Sr2FeScO5 (space group Ima2); r²SCAN+U; volume: 14.3 Å³ per atom
Sn2AsSe (space group P4/mmm); PBE; volume: 26.1 Å³ per atom
Fe4CsS4I (space group Cmmm); r2SCAN; volume: 25.9 Å³ per atom
AuCaSb (space group F-43m); PBE; volume: 26.4 Å³ per atom [experiment: AuCaSb (P63/mmc): volume = 23.85 Å³/atom (diffraction)]
Be2RbF5 (space group C2); HSE06; calculated least direct gap: 9.60 eV
PtNb (space group Pnma); r2SCAN; volume: 17.4 Å³ per atom
CeNaCs2F6 (space group R-3m); r²SCAN+U; calculated band gap: 2.33 eV
KCsGeI6 (space group I-4); r²SCAN+rVV10; energy of formation: -0.88 eV per atom
Cs3LuBr6 (space group R-3c); PBE; volume: 46.6 Å³ per atom
CrMnCsBr6 (space group P63/mmc); r2SCAN; energy of formation: -1.16 eV per atom
LaZr2Zn6 (space group P6/mmm); r2SCAN; calculated band gap: 0.00 eV
ZrLi2Cs2Se4 (space group C222); r²SCAN+rVV10; volume: 31.2 Å³ per atom